Computed values

tetragonal ordered PbSe0.5Te0.5 (P4/mmm); DFT (PBEsol); formation energy per atom -0.42 eV/atom
tetragonal ordered In0.125Al0.875N (P4/mmm), +1% biaxial strain parallel to (001); HSE06@PBE; theoretical E_gap 3.69 eV
monoclinic Pt2NiCu3 (Cm), -1% biaxial strain parallel to (001); DFT (PBEsol) (remark: doubtful: the average over energy may be far from the value at the Fermi level itself, and can even change the other way); density of states within about 0.2 eV of the Fermi energy 0.742 states/eV per atom
Co4GeSi3 (R3), +1.5% uniaxial strain along [0001], other dimensions held; DFT (PBEsol) (remark: without LO-TO splitting); highest optical phonon frequency at Γ 420 1/cm
4H-carborundum, +1% biaxial strain parallel to (11-20); PBE0@PBE; theoretical direct band gap 4.983 eV [measured: unstrained SiC (cubic, F-43m): smallest direct gap = 6.0 eV (300 K)]
TaNb2N3 (Pmn21), +1.6% biaxial strain in the (001) plane; DFT (r2SCAN); density of states within about 0.4 eV of the Fermi energy 0.074 states/eV per atom; strain-induced change in total energy 12.95 meV atom⁻¹; mean in-plane normal stress in the tension-positive convention 11.71 GPa
cubic BaZrO3 (Pm-3m), +1.6% uniaxial strain along [111], other dimensions held; GW (G0W0@PBE); theoretical direct band gap 4.779 eV [measured: unstrained BaZrO3 (cubic perovskite, Pm-3m): smallest direct gap = 4.86 eV (UV-visible transmittance)]
monoclinic Fe3Ni3Se8 (C2/m), -4.5% biaxial strain parallel to (001); DFT-LDA; total magnetic moment per atom 0.05 Bohr magnetons per atom
tetragonal Fe4CoMnNi2 (P4/mmm); MACE-MPA-0 (machine-learned potential); volume 11.5 Å3/atom
CoNiSi4 (P4/mmm), -1% biaxial strain in the (001) plane; DFT (PBEsol); a-axis length 3.733 Å; unit cell dimension c 5.404 Å; density ρ 5.071 g/cm³; average nearest-neighbour interatomic distance 2.295 Å; d_min(Co–first shell) 2.290 Å; longest Co bond length in the first coordination shell 2.290 Å
rhombohedral ordered Sn0.375Si0.625 (R3m); PET-MAD-S 1.6 (machine-learned potential); modulus of rigidity (Hill average) 35.05 GPa; E_Hill 88.92 GPa; second-order elastic constant C11 115.5 GPa; second-order elastic constant C12 42.11 GPa; second-order elastic constant C13 33.78 GPa; second-order elastic constant C33 126.3 GPa
hexagonal RbNiP3O9 (P-6c2); DFT (r2SCAN); total magnetic moment per atom 0.00 Bohr magnetons per atom
ZrBr (R-3m); r²SCAN+rVV10; average band velocity magnitude at E_F 1.864 10⁵ m/s
tetragonal Mg2Mn2N (P4/mmm), +0.5% strain applied along the [100] axis; DFT (PBE) (remark: not the ground state); unit cell dimension c 3.654 Å; density ρ 4.132 g/cm³; average nearest-neighbour interatomic distance 2.170 Å; d_min(Mn–first shell) 1.827 Å; longest Mn bond length in the first coordination shell 3.080 Å
Ga2AlP2As (P3m1), -2.4% biaxial strain in the (0001) plane; DFT (PBE); average electron effective mass 0.35 m₀
monoclinic ZrGeSi2O8 (C2/m); DFT (r2SCAN); average electron effective mass 1.10 m₀